* hexagonal Ru4GeV [P-6, no. 174]: PET-OMat-S (machine-learned potential) average volume per atom 15 Å³/atom
* orthorhombic Ba2CaAs2 [Cmc2_1, no. 36]: PET-MAD-S 1.6 (machine-learned potential) average volume per atom 36 Å³/atom
* monoclinic Cd2MnZnTe4 [Cm, no. 8]: DFT-PBE average volume per atom 34 Å³/atom
* cubic Ca3PbF8 [Pm-3m, no. 221]: DFT-PBE average volume per atom 15 Å³/atom
* tetragonal BaFe2P2 [I4/mmm, no. 139], under biaxial strain of -3% in the (100) plane: DFT-PBEsol average volume per atom 17 Å³/atom; vs experiment: unstrained BaFe2P2 (I4/mmm): volume = 18.35 Å³/atom (diffraction)
* Sn9Si7 [Cm], +1.2% biaxial strain in the (001) plane: MACE-MPA-0+D3(BJ) (machine-learned potential) average volume per atom 28 Å³/atom
* rocksalt tantalum carbide: DFT-r2SCAN average volume per atom 11 Å³/atom; vs experiment: volume = 11.04 Å³/atom (diffraction)
* rhombohedral MnB2VO6 [R-3, no. 148]: DFT-PBEsol average volume per atom 9 Å³/atom
* Nd2CuO4 [I4/mmm]: SevenNet-0 (machine-learned potential) average volume per atom 13 Å³/atom; vs experiment: volume = 13.57 Å³/atom (293 K, diffraction)
* rhombohedral Sr3NiRuO6 [R-3c, no. 167]: PBE+U average volume per atom 14 Å³/atom
* tetragonal Tl2Cd2CuO6 [I4/mmm, no. 139]: DFT-r2SCAN average volume per atom 13 Å³/atom
* orthorhombic Ba3HfZr2O9 [Cmmm, no. 65], under biaxial strain of -0.5% in the (001) plane: PET-OMAD-S (machine-learned potential) average volume per atom 14 Å³/atom
* monoclinic AgCu7O4 [P2/m, no. 10], under biaxial strain of -0.75% in the (010) plane: PET-OMAD-S (machine-learned potential) average volume per atom 13 Å³/atom
* orthorhombic WHfSi2O8 [Imm2, no. 44]: DFT-PBEsol average volume per atom 10 Å³/atom
* orthorhombic CuSn4 [Ccce, no. 68]: DFT (LDA) average volume per atom 23 Å³/atom
* La2Ag3Cu3Al4 [Amm2], -1.6% uniaxial strain along [010]: DFT-PBE average volume per atom 19 Å³/atom
* orthorhombic MnCoNi6 [Pmm2, no. 25], [010] axis strained uniaxially by +1%: MACE-MPA-0 (machine-learned potential) average volume per atom 11 Å³/atom
* monoclinic InGaAl5As7 [Cm, no. 8], [010] axis strained uniaxially by -2%: GFN1-xTB (tight binding) average volume per atom 22 Å³/atom
* tetragonal LaBiSc2O6 [I-42m, no. 121]: SevenNet-l3i5 (machine-learned potential) average volume per atom 13 Å³/atom
* monoclinic ordered Hf0.25Ti0.75O2 [C2/m, no. 12], under biaxial strain of +2% in the (100) plane: GFN1-xTB (tight binding) average volume per atom 10 Å³/atom
* AgCd [Pm-3m]: DFT-PBEsol average volume per atom 18 Å³/atom; vs experiment: volume = 18.46 Å³/atom (diffraction)
* orthorhombic PtCoNiSi6 [Imm2, no. 44]: MACE-MPA-0 (machine-learned potential) average volume per atom 14 Å³/atom
* trigonal Pt3Ni5Si4 [P3m1, no. 156]: DFT-PBEsol average volume per atom 12 Å³/atom
* cubic aluminum (Al) [Fm-3m, no. 225]: DFT-PBE average volume per atom 16 Å³/atom; vs experiment: volume = 16.41 Å³/atom (diffraction)